Computed values

formula & symmetry & system & method & remark & electron affinity [eV] & measured \\
\hline
(010) orthorhombic zinc monoantimonide surface & Pbca & 3.8-Å-thick slab & GGA-PBEsol & - & 3.7 & - \\
InGaPAs & P3m1 & (11-20) surface, 4.1 Å film & HSE06@PBE & - & 3.4 & - \\
NaBiS2 & Fdd2 & (010) surface, 8.8 Å film & HSE06@PBE & - & 3.7 & - \\
(010) NaLiAl$_{2}$O$_{4}$ surface & C2/m & 7.1-Å-thick slab & HSE06@PBE & - & 1.8 & - \\
(100) AgBiOTe surface & P4/nmm & 4.1-Å-thick slab & GGA-PBEsol & - & 3.8 & - \\
lautite (CuAsS) & Pnma & (100) surface, 5.6 Å film & r²SCAN & - & 4.1 & - \\
Ga3AlN3P & Cm & (010) surface, 5.0 Å film & HSE & - & 3.6 & - \\
(100) lithium metahafnate surface & C2/m & 9.3-Å-thick slab & LDA & - & 2.1 & - \\
ordered WSe$_{1.5}$S$_{0.5}$ & Cm & two-dimensional crystal, 2L & PBE+D3(BJ) & doubtful & 3.7 & - \\
2H-tungsten(IV) telluride & - & two-dimensional crystal, 1L & rVV10 & - & 3.8 & - \\
(11-20) Cd$_{3}$SSe$_{2}$ surface & P-3m1 & 3.9-Å-thick slab & GGA-PBEsol & - & 4.3 & - \\
hafnium(IV) oxide & - & (100)-cut slab, about 10 Å thick, with sulfur in place of the outermost oxygen & GGA-PBE & - & 5.0 & - \\
ordered W$_{0.5}$Mo$_{0.5}$Se$_{2}$ & Pmma & two-dimensional crystal, 1L & optB88-vdW & - & 4.0 & - \\
(11-20) rhombohedral elemental bismuth surface & - & 6.9-Å-thick slab & GGA-PBE & - & 4.3 & - \\
(11-20) ordered HgS$_{0.6}$Te$_{0.4}$ surface & R3m & 6.6-Å-thick slab & GGA-PBE & - & 4.5 & - \\
NaNO2 & Imm2 & (010) surface, 5.4 Å film & LDA & - & 4.1 & - \\
(11-20) Mg$_{2}$CdZnO$_{4}$ surface & P3m1 & 8.3-Å-thick slab & GGA-PBE & - & 4.0 & - \\
gallium sesquioxide & - & (0001)-cut slab, about 9 Å thick, with yttrium in place of the outermost gallium & GGA-PBEsol & - & 1.0 & - \\
fluorite CdF2 & Fm-3m & (111) surface, 19.0 Å film & revPBE+D3(BJ) & - & 5.0 & CdF2 (fluorite, Fm-3m): electron affinity = 4 eV (single crystal, photoemission yield) \\
GeTiO$_{3}$ & - & substitutional Li on the Ge site (LiGe) in a sheet, 1 out of 6 & HSE03 & doubtful & 4.6 & - \\
(11-20) Ba$_{2}$PCl surface & R-3m & 9.2-Å-thick slab & HSE06@PBE & - & 1.6 & - \\
(001) scheelite-type hafnium germanate surface & - & 5.3-Å-thick slab & HSE06@PBE & - & 3.8 & - \\
Ge$_{2}$Sb$_{4}$Se$_{3}$Te$_{5}$ & Cm & two-dimensional crystal, 2L & LDA & doubtful & 5.8 & - \\
TiSiC2 & P3m1 & (11-20) surface, 8.1 Å film & r²SCAN & - & 3.2 & - \\
molybdenum dioxydibromide & - & two-dimensional crystal & LDA & - & 6.2 & - \\
(10-10) CsNiCl3-type cesium cadmium tribromide surface & - & 13.2-Å-thick slab & RPBE & - & 2.5 & - \\
(010) ordered Ge$_{0.5}$Si$_{0.5}$O$_{2}$ surface & Cmmm & 12.4-Å-thick slab & PBE0@PBE & - & 4.8 & - \\
4H-Ge & P63/mmc & (0001) surface, 20.0 Å film, hydrogen-capped & GGA-PBEsol & - & 4.1 & - \\
(11-20) ordered Sr$_{0.5}$Ca$_{0.5}$O surface & P-6m2 & 8.5-Å-thick slab & r²SCAN+rVV10 & - & 1.2 & - \\
rock-salt PbTe & Fm-3m & (110) surface, 11.5 Å film & vdW-DF2 & - & 4.4 & PbTe (Fm-3m): electron affinity = 4.6 eV (photoemission) \\
(11-20) YLuAsBi surface & R3m & 4.2-Å-thick slab & GGA-PBE & - & 3.6 & - \\
ordered PtSe$_{1.5}$Te$_{0.5}$ & P3m1 & two-dimensional crystal, 1L & LDA & doubtful & 5.2 & - \\